First-principles data

When GaBr3 [P21/c] is calculated with MACE-MPA-0 (a learned potential that was trained on PBE), at its own relaxed structure and not DFT's, the average volume per atom is 40 A^3/atom. In experiments on GaBr3 (P21/c), the volume is 32.76 Å³/atom (diffraction).
When vacancy-ordered double perovskite cesium tin(IV) bromide [Fm-3m] is calculated with rev-vdW-DF2, the a is 10.820 Å. In experiments on it, a = 10.79 Å (J1_1 (K2PtCl6 type), diffraction).
When β-MnS [F-43m] is calculated with r2SCAN0 (remark: in its own antiferromagnetic order), the total magnetic moment per atom is 0.0 μB/atom.
We ran PBEsol on ilmenite ferrous titanate [R-3] and found that its Fe spin moment is 3.32 μ_B. Experiment gives it an ordered moment of 4 μB (ilmenite, for Fe).
When iron orthotitanate [Imma] is calculated with rVV10, the calculated energy band gap is 0.0 eV. As measured, Fe2TiO4 (Fd-3m) has a band gap of 2.12 eV.
We ran BEEF-vdW on Zr5Pb3 [P63/mcm] and found that its E_f is -0.2 eV/atom. In the lab, Zr5Pb3 (P63/mcm) shows a formation enthalpy of -404.8 kJ/mol (high-temperature direct synthesis calorimetry).
We ran r2SCANh on OsSb2 [Pnnm] (on the r2SCAN structure) and found that its calculated smallest direct band-gap energy E_g,dir is 1.46 eV.
When manganese metasilicate clinopyroxene is calculated with PBE+U, the E_f is -2.7 eV/atom. In experiments on MnSiO3 (P-1), the formation enthalpy is -2.738 eV/atom (298 K).